First-principles data

Compound, Space group, Case, Theory, Remark, Result, experimental value
CuZn2AlTe4, I-42m, -, Boltzmann equation in r²SCAN+rVV10, -, "fraction of the phonon thermal conductivity carried by interband tunneling at room temperature (r2SCAN BTE) 0.86 %; ratio of maximum to minimum directional lattice thermal conductivity at room temperature from the Boltzmann transport equation with the r2SCAN functional 1.03; r2SCAN BTE phonon thermal conductivity κph in the direction of poorest heat conduction at room temperature 12.29 W/m·K; average frequency-normalised phonon linewidth at room temperature (Boltzmann transport, r2SCAN) 1.00 %; Tr(κL)/3 at room temperature from DFT (r2SCAN) and the Boltzmann transport equation 12.50 W/m·K", -
Sr3GeN3, R-3, -, r2SCAN meta-GGA, -, maximum directional lattice thermal conductivity at room temperature from the Boltzmann transport equation with r2SCAN 4.94 W/m·K, -
LaPdIn2 intermetallic, Cmcm, -, r2SCAN meta-GGA, -, "r2SCAN square-wire resistivity ρ (w = 8 nm, T = 300 K, any SOC correction included) 87.0 μΩ-cm; Drude relaxation time at room temperature (r2SCAN, with any spin-orbit correction) 5.8 fs; r2SCAN Ziman electron-phonon resistivity at 77 K, SOC-corrected where applicable 16.77 μΩ-cm; plasma frequency ωp (r²SCAN, with any spin-orbit correction) 3.27 eV; r2SCAN phonon-limited temperature coefficient of resistivity α at room temperature with any correction for spin-orbit coupling 0.343 % per K; resistivity anisotropy ρ_max/ρ_min (r2SCAN, with any spin-orbit correction) 1.18", -
copper magnesium aluminum selenide CuMg2AlSe4, I-42m, -, r²SCAN+rVV10, -, mass density 4.00 g/cc; signed distance to the hull of all other phases (positive above) 29 meV per atom; cohesion energy 3.87 eV atom⁻¹, -
In2GeTe, I-42d, -, DFT (PBEsol), -, heat of formation -0.10 eV atom⁻¹, -
zinc hafnium nitride ZnHfN2, P3m1, -, HSE06 hybrid DFT, -, "theoretical smallest direct band-gap energy Eg,dir 3.72 eV", -
Mn2CrSbO6, P21/c, -, "PBEsol+DMFT at 600 K with no U on the anions, paramagnetic, at long wavelengths", -, DMFT refractive index n in the long-wavelength limit 2.205, -
Sr2SnO4, Pbam, -, HSE06 hybrid DFT, -, "theoretical smallest direct band-gap energy Eg,dir 4.21 eV", "Sr2SnO4 (Cmce): optical gap = 4.6 eV (roughly, at an unstated temperature, by optical absorption)"
magnesium zinc arsenide Mg2ZnAs2, P3m1, gap: G0W0, "MPB, on r²SCAN with the gap of G0W0 from r²SCAN", the shortest wavelength that was tried, shortest wavelength with anomalous dispersion in a waveguide 983 nm, -
AlInCu2Se2S2, P1, -, HSE06 with independent particles, -, electronic contribution to the relative permittivity from HSE06 bands at the independent-particle level 6.17; optical absorption coefficient at 248 nm (HSE06 bands) 45.91 per μm, -
Ba3Gd2O7, C2/m, -, r2SCAN meta-GGA, -, heat of formation -2.96 eV atom⁻¹, -
Nd3CdO, Pm-3m, -, r2SCAN meta-GGA, -, volume 24.5 Å³/atom, -
tantalum telluride Ta2Te, P4/nmm, -, isotropic Eliashberg theory in r²SCAN, -, superconducting critical temperature Tc from the isotropic Eliashberg equations 11.1 K, -
Bi2O2Te, I4/mmm, -, r²SCAN+rVV10, -, shear modulus μ 39 GPa; E 102 GPa, -
Ta2Mn intermetallic, I4/mmm, -, "r²SCAN, from the optical spectrum", -, intraband plasma energy ħω_p 5.21 eV, -
Zn5TeSe4, I-4m2, -, r²SCANh, -, theoretical Eg 2.15 eV, -
strontium zirconium oxide Sr4Zr3O10, Fmm2, -, G0W0 from r²SCAN (with r²SCAN's spin-orbit coupling added), -, theoretical lowest direct energy gap at the G0W0 level including spin–orbit interaction 5.87 eV; theoretical G₀W₀+SOC gap difference Eg(direct) − Eg(fundamental) 0.35 eV, -
manganese(II) metasilicate, C2/c, -, HSE06 hybrid DFT, -, "Λ50 at room temperature (phonon BTE, HSE06) 3.5 nm; four-phonon scattering fraction for heat-carrying phonons at room temperature (BTE, HSE06) 14.7 %", -
Mn2RhGe3, Cmmm, -, r2SCAN meta-GGA, -, largest atomic magnetic moment 2.86 μ_B; magnetisation μ0M 0.00 T; Fermi-level spin polarization magnitude 0.00 %; FM stabilisation energy against the most favourable competing order -68 meV per magnetic atom, -
magnesium beryllium selenide MgBe2Se3, Cc, -, r²SCAN+rVV10, -, "lattice contribution to the thermal conductivity along a at room temperature (Boltzmann transport, r2SCAN functional) 20.19 W/m·K; BTE-calculated b-direction phonon thermal conductivity κph at room temperature in r2SCAN 18.97 W/m·K; lattice thermal conductivity along the c axis at room temperature (BTE, r2SCAN) 19.54 W/m·K; phonon mean-free-path at a normalised accumulated thermal conductivity of 0.5 at room temperature (Peierls–Boltzmann equation, r²SCAN) 150.6 nm; isotopically pure average lattice thermal conductivity at room temperature (r2SCAN, BTE) 21.75 W/m·K; four-phonon scattering fraction for heat-carrying modes at room temperature from the Boltzmann transport equation with r2SCAN 7.0 %", -
Na2SiS3, Cmc21, -, HSE06 hybrid DFT, -, "theoretical smallest direct band-gap energy Eg,dir 4.30 eV", -
InSb3S6, Cmc21, -, r²SCAN+rVV10, -, total magnetic moment per atom 0.00 Bohr magnetons per atom, -
Sr2P2Se6, P21/c, -, r2SCAN meta-GGA, -, mass density 4.31 g/cc; signed distance to the hull of all other phases (positive above) -146 meV per atom; cohesion energy 3.69 eV atom⁻¹, -
ScCaSbTe, P63mc, -, r²SCAN+rVV10, -, volume 28.7 Å³/atom, -
Y2Ni3Ir, R-3m, "(0001) surface, no spin", DFT (PBEsol), -, E_surf 1.90 J m⁻², -
Nb4CN3, Pm-3m, -, "r²SCAN, with independent particles", -, k_film(248 nm) 1.80; real part of the film's complex refractive index at 248 nm 2.30, -
Ba2AuIn5 intermetallic, Cmcm, -, r2SCAN meta-GGA, -, coherence length ξ of the defect-free superconductor calculated with the r2SCAN functional 2210 nm; defect-free London length λL with the r2SCAN functional 85 nm; r2SCAN-calculated λ × mean-squared phonon energy 32 meV²; ω_log (r2SCAN) 6.7 meV; depairing current density Jd of the defect-free crystal 0.64 MA/cm², -
Ac2MnO5, Pnma, "temperature: 300, mass of: Mn, mass: 192.2", "Boltzmann equation in r²SCAN, with Mn's mass set to 192.2", without scattering by spins, "average lattice thermal conductivity at room temperature (BTE, r2SCAN) with the atomic mass of one element changed 1.76 W/m·K; maximum directional κL at room temperature from the r2SCAN phonon Boltzmann transport equation with one element's mass modified 2.43 W/m·K; smallest principal component of the lattice thermal conductivity tensor at room temperature from the Boltzmann transport equation with r²SCAN and a modified mass for one element 1.27 W/m·K; κL,max/κL,min at room temperature (r²SCAN, BTE, mass of one element modified) 1.91; orientationally averaged lattice thermal conductivity κl at room temperature with monoisotopic elements and mass substitution on one species (Peierls–Boltzmann equation, r2SCAN) 1.76 W/m·K; lattice thermal conductivity along the a axis at room temperature from the Boltzmann transport equation in r2SCAN with the atomic mass of one element changed 1.58 W/m·K", -
ZnBa2TeO6, R-3m, -, HSE06 hybrid DFT, -, theoretical Eg 3.84 eV, "band gap = 3.52 eV (12-layer polytype, powder, UV-visible absorption)"
ReBe2, P63/mmc, -, r2SCAN meta-GGA, -, B0 255 GPa, -
Heusler ScPd2Al, Fm-3m, -, r2SCAN meta-GGA, -, heat of formation -0.97 eV atom⁻¹, -
palladium telluride Pd8Te, I4/mmm, (411) surface plane, r2SCAN meta-GGA, -, E_surf 1.36 J m⁻², -